Computed values

compound; symmetry; method; result; measured
GdZnGa; P63/mmc; DFT-r2SCAN; "site magnetic moment (max.) 7.20 μ_B; saturation magnetization 1.41 T; magnitude of the spin polarisation P at the Fermi energy 0.0 %; E(lowest non-FM order) − E(FM) 11 meV per magnetic atom"; -
NaMoClF3; Cc, No. 9; DFT-r2SCAN; "site magnetic moment (max.) 1.59 μ_B; saturation magnetization 0.00 T; E(lowest non-FM order) − E(FM) -19 meV per magnetic atom"; -
NpNiGa; P-62m, No. 189; DFT-r2SCAN; "site magnetic moment (max.) 3.49 μ_B; saturation magnetization 0.00 T; magnitude of the spin polarisation P at the Fermi energy 0.0 %; E(lowest non-FM order) − E(FM) -43 meV per magnetic atom"; -
MnGeP2 chalcopyrite; -; HSE06+D3; "site magnetic moment (max.) 4.12 μ_B; saturation magnetization 0.00 T; E(lowest non-FM order) − E(FM) -145 meV per magnetic atom"; -
Ta5VIrAu; Pmm2, No. 25; DFT-r2SCAN; "site magnetic moment (max.) 1.03 μ_B; saturation magnetization 0.09 T; magnitude of the spin polarisation P at the Fermi energy 9 %; E(lowest non-FM order) − E(FM) 15 meV per magnetic atom"; -
Y11Sc2Ni6; Cm; DFT-r2SCAN; "site magnetic moment (max.) 0.99 μ_B; saturation magnetization 0.06 T; magnitude of the spin polarisation P at the Fermi energy 38 %; E(lowest non-FM order) − E(FM) 14 meV per magnetic atom"; -
RbMn2P2H; Cmcm, No. 63; DFT-r2SCAN; "site magnetic moment (max.) 3.70 μ_B; saturation magnetization 0.00 T; E(lowest non-FM order) − E(FM) -523.6 meV per magnetic atom"; -
Rb2CrF6; Fm-3m, No. 225; DFT-PBE; "site magnetic moment (max.) 1.58 μ_B; saturation magnetization 0.14 T; E(lowest non-FM order) − E(FM) 1 meV per magnetic atom"; -
RbNa2FeF6; Fm-3m, No. 225; r2SCAN+U; "site magnetic moment (max.) 4.08 μ_B; saturation magnetization 0.00 T; E(lowest non-FM order) − E(FM) -1 meV per magnetic atom"; -
Sr2CrOsO6; P4/nnc, No. 126; r2SCAN+U; "site magnetic moment (max.) 2.26 μ_B; saturation magnetization 0.00 T; E(lowest non-FM order) − E(FM) -239 meV per magnetic atom"; Sr2CrOsO6 (R-3): ordered moment = 2.03 μB (for Cr, 2 K, neutron powder diffraction), saturation moment per atom = 0.022 μB (polycrystal, 4.5 K, vibrating-sample magnetometry up to 35 T)
Eu2O2S; P-3m1, No. 164; DFT-r2SCAN; "site magnetic moment (max.) 6.02 μ_B; saturation magnetization 1.59 T; magnitude of the spin polarisation P at the Fermi energy 100 %; E(lowest non-FM order) − E(FM) 10 meV per magnetic atom"; -
VMoO5; P4/n, No. 85; r2SCAN+U; "site magnetic moment (max.) 0.66 μ_B; saturation magnetization 0.00 T; E(lowest non-FM order) − E(FM) -13 meV per magnetic atom"; ordered moment = 0.41 μB (for V, 2 K, neutron powder diffraction)